Simulation summary

When B2 CoGa in Pm-3m is calculated with PET-OMAD-S (machine-learned potential) (remark: without LO-TO splitting), the ω_max(Γ) is 237 cm-1.
Experimentally, Cs2SnCl6 (Fm-3m) has a volume of 30.77 Å³/atom (diffraction). When vacancy-ordered double perovskite Cs2SnCl6 in Fm-3m is calculated with PET-MAD-S 1.6 (machine-learned potential), the average volume per atom is 31.9 Å³ per atom.
In the lab, unstrained S1 Sn1 (orthorhombic, Pnma) shows a density of 5.22 g/cm³ (298 K). When S1 Sn1 in Imm2 (-2.4% biaxial strain in the (010) plane) is calculated with rev-vdW-DF2, the lattice parameter a is 4.013 Å, the unit-cell edge length b is 5.841 Å, the lattice parameter c is 4.020 Å, the volumetric mass density is 5.314 g/cm³, the mean distance to the closest neighbouring atom is 2.840 Å and the minimum first-shell distance around S is 2.840 Å.
We ran DFT (PBE) on Na5 Ni1 O2 S1 in P4/mmm (-2% biaxial strain in the (100) plane) and found that its total magnetic moment per atom is 0.11 Bohr magnetons per atom.
When a 2D form of Mo2 S6 V1 is calculated with DFT (PBEsol), the electronic DOS in a window of about ±0.2 eV centered on the Fermi energy is 0.334 states/eV per atom, the spin polarization P close to the Fermi level is 45.37 % and the maximum site-projected spin moment is 0.324 Bohr magnetons.
We ran BLYP on C3 Si7 in R3m and found that its enthalpy of formation is 0.24 eV atom⁻¹.
We ran PBE+D3(BJ) on Cd1 S1 Se1 Zn1 in P3m1 and found that its CBM effective mass is 0.11 mₑ.
We ran r2SCAN+rVV10 on BaSnSe2Te in R3m (remark: doubtful: it includes the strain energy of another functional's geometry) and found that its enthalpy of formation is -0.83 eV atom⁻¹.
In experiments on NiF2 (P42/mnm), the ordered moment is 2 μB (tetragonal, for Ni, 23 K). When rutile NiF2 is calculated with HSE06 hybrid DFT (remark: not the ground state), the maximum site-projected spin moment is 1.812 Bohr magnetons.
We ran DFT (PBEsol) on B1 Ga1 N1 P1 in P3m1 (at 10 GPa) (remark: without LO-TO splitting) and found that its ω_max(Γ) is 954 cm-1.
When C1 Si3 in P3m1 (+2.4% biaxial strain in the (0001) plane) is calculated with DFT (PBE) (remark: doubtful), the strain energy is 11.76 meV/atom.
We ran r2SCAN meta-GGA on CdGeCS in Pmm2 (remark: without LO-TO splitting) and found that its ω_max(Γ) is 725 cm-1.
When Ge2SbAlSe5 in P3m1 (+0.8% biaxial strain in the (0001) plane) is calculated with rev-vdW-DF2, the out-of-plane strain normal to (0001) is -0.712 %.
We ran r2SCAN meta-GGA on Al2 La1 Lu1 O6 in I-42m and found that its calculated energy band gap is 4.42 eV.
We ran MACE-MPA-0 (machine-learned potential) on Mo1 N1 W1 in P2/m and found that its average volume per atom is 11.9 Å³ per atom.
We ran DFT-LDA on Co6 Mo1 Ta1 in P-6m2 and found that its electronic DOS in a window of about ±0.2 eV centered on the Fermi energy is 0.938 states/eV per atom.
We ran vdW-DF-cx on Al8 Mn4 Zr1 in I4/mmm (at 2 GPa) and found that its electronic DOS in a window of about ±0.4 eV centered on the Fermi energy is 0.653 states/eV per atom.
When Al1 As2 Sc1 in P3m1 (at 4 GPa) is calculated with HSEsol, the calculated minimum direct band gap is 2.403 eV.
Experiment gives Al1 Ga2 N3 (alloy, P63mc) a band gap of 4.09 eV (film, photoluminescence peak). We ran HSE06@PBE on Al1 Ga2 N3 in P3m1 and found that its calculated energy band gap is 3.76 eV.
We ran MS2 on O5 P1 W1 in Pnma (+1% biaxial strain in the (001) plane) (remark: doubtful) and found that its electronic DOS in a window of about ±0.4 eV centered on the Fermi energy is 0.371 states/eV per atom.
We ran WC on Lu1 Tl3 in Pm-3m (on the lattice of LaTl3) and found that its average band velocity magnitude at E_F is 6.635 10⁵ m/s.
When As1 Bi3 Ca2 Mg4 in Cm (+2.4% uniaxial strain along [001], other dimensions held) is calculated with DFT (PBE), the directionally averaged hole effective mass (harmonic mean) is 0.087 mₑ, the strain energy is 3.601 meV/atom and the uniaxial stress σ (positive in tension) is 1.657 GPa.
We ran GW (G₀W₀@PBE) on O8 Ti3 Zr1 in C2/m and found that its calculated energy band gap is 3.37 eV.
We ran WC on Bi3 Ni4 Sb1 in P-3m1 (P-3m1 order with 50% unlike pairs) and found that its electronic DOS in a window of about ±0.4 eV centered on the Fermi energy is 0.600 states/eV per atom.
When Mn1 Ni1 S2 in Fd-3m is calculated with vdW-DF-cx (remark: doubtful), the electronic DOS in a window of about ±0.4 eV centered on the Fermi energy is 0.620 states/eV per atom, the spin polarization P close to the Fermi level is -1.34 % and the maximum site-projected spin moment is 3.417 Bohr magnetons.
Experimentally, MgGeO3 (R-3) has a volume of 9.67 Å³/atom (diffraction). When MgGeO3 ilmenite is calculated with PET-OMAD-S (machine-learned potential), the average volume per atom is 9.8 Å³ per atom.
When a 2D form of S1 Se1 W1 (-1.6% biaxial strain in its plane) is calculated with PBE0@PBE (remark: doubtful), the EA is 3.40 eV.
We ran DFT (PBE) on Ta4WN5 in P-6m2 and found that its electronic DOS in a window of about ±0.2 eV centered on the Fermi energy is 0.237 states/eV per atom.
When O8 Ti1 V2 W1 in P2/m (at 2 GPa) is calculated with DFT (PBE), the average volume per atom is 10.6 Å³ per atom.
When rutile VO2 in P42/mnm (-3.6% uniaxial strain along [001]) is calculated with DFT (PBE), the average strain perpendicular to the loading direction is 1.026 %.
We ran DFT-LDA on TiNiIn in Amm2 (on the lattice of TiNiAl) and found that its electronic DOS in a window of about ±0.4 eV centered on the Fermi energy is 0.945 states/eV per atom, its spin polarization P close to the Fermi level is 4.05 % and its maximum site-projected spin moment is 0.420 Bohr magnetons.
We ran DFT (PBEsol) on a 2D form of Nb1 S4 Se4 Ta1 Zr2 (remark: doubtful) and found that its electronic DOS in a window of about ±0.2 eV centered on the Fermi energy is 0.464 states/eV per atom.